Simulation summary

Cd3Mg3S4Se2 (P3m1) / GGA-PBEsol / Debye temperature ΘD from the average sound velocity: 235.5 K
SrO2 (strontium peroxide) (C2/c) / DSH / calculated band gap: 7.60 eV
CsRbLiRhBr6 (P3m1) / WC (remark: doubtful) / hole effective mass (harmonic mean over directions): 2.486 mₑ
NaGaAs (C2/m), under biaxial strain of -3% in the (001) plane / B3LYP / calculated smallest direct gap: 1.467 eV / E_strain: 10.33 meV per atom / mean in-plane stress σ∥ (positive = tensile): -2.378 GPa
TiTaSi3C5 (P3m1) / SevenNet-0 (machine-learned potential) / K0: 194 GPa
MgC2 (magnesium acetylide) (P4_2/mnm), under biaxial strain of +1.6% in the (110) plane / DFT-LDA / E_strain: 3.831 meV per atom / mean in-plane stress σ∥ (positive = tensile): 3.226 GPa
Co2RhAl3 (Cmmm), in the unit cell of Ru2RhAl3 / r2SCAN meta-GGA / mean nearest-neighbour (NN) spacing: 2.541 Å / mean distance between the cobalt site and the 8 closest atoms: 2.568 Å
TaGaP (P4/nmm) / PET-MAD-S 1.6 (machine-learned potential) / mean atomic volume: 15.9 Å³/atom
BaPd2Zn2 (Fmmm) / GGA-PBEsol / mean atomic volume: 20.5 Å³/atom
orthorhombic gallium(III) selenide (Imm2) / DFT-LDA / calculated smallest direct gap: 0.586 eV; vs experiment: Ga2Se3 (α, sphalerite, F-43m): smallest direct gap = 2.1 eV
InBNP (R3m), under 10 GPa / HSEsol / mean atomic volume: 12.7 Å³/atom
Mg2ZrAu4Ge (P4/mmm) / SevenNet-0 (machine-learned potential) / second-order elastic constant C44: 21.56 GPa / VRH Poisson's ratio: 0.425 / longitudinal sound velocity vl (polycrystalline): 3.459 km/s / aggregate shear-wave velocity VS: 1.248 km/s / Debye temperature ΘD from the average sound velocity: 158.9 K
PbSnSeTe (Amm2), under biaxial strain of -1% in the (010) plane / HSE12s / calculated band gap: 0.34 eV
ordered In0.25Ga0.75N (R3m) / PET-OMat-S (machine-learned potential) / mean atomic volume: 12.8 Å³/atom
ordered Ba2Sb0.5P0.5 (Cmcm) / PET-MAD-S 1.6 (machine-learned potential) / ΔHf: -1.04 eV per atom
HfTiCN (P2/m) / r2SCAN meta-GGA / ΔHf: -1.52 eV per atom
Mg4ZnCdAs4 (Cm) / HSE06 hybrid DFT / calculated band gap: 0.89 eV
Au2HgTe2 (Pmmn) / HSE06 hybrid DFT / ΔHf: 0.03 eV per atom
BaSnO3 (barium stannate) (Cmcm) / DD-PBE0 / calculated smallest direct gap: 4.145 eV; vs experiment: BaSnO3 (cubic perovskite, Pm-3m): smallest direct gap = 3.1 eV (single crystal, optical transmission)
SrFeF6 (R-3) / GGA-PBEsol (remark: doubtful: two programs disagree under PBEsol) / mean atomic volume: 16.6 Å³/atom
AgGa2BiSe2 (I-4m2) / r2SCAN meta-GGA (remark: metallic, and in good metals electrons carry most of the heat; the lattice part leaves out scattering by electrons, so may be too high) / average lattice thermal conductivity at 300 K: 1.692 W m⁻¹ K⁻¹ / 300 K lattice thermal conductivity (LTC) transverse to the c axis: 2.064 W m⁻¹ K⁻¹ / average κL at 300 K (isotopically pure): 1.702 W m⁻¹ K⁻¹
Pt3Cu2 (R-3m), under 12 GPa / r2SCAN meta-GGA (remark: without LO-TO splitting) / highest-frequency Γ mode without LO–TO splitting: 271 1/cm
CaNiPdSi2 (I-4m2) / MS2 / density of states within about 0.2 eV of the Fermi energy: 0.551 states/eV per atom
TaMoSSe3 (P3m1) / HSE06+D3(BJ) / K0: 66 GPa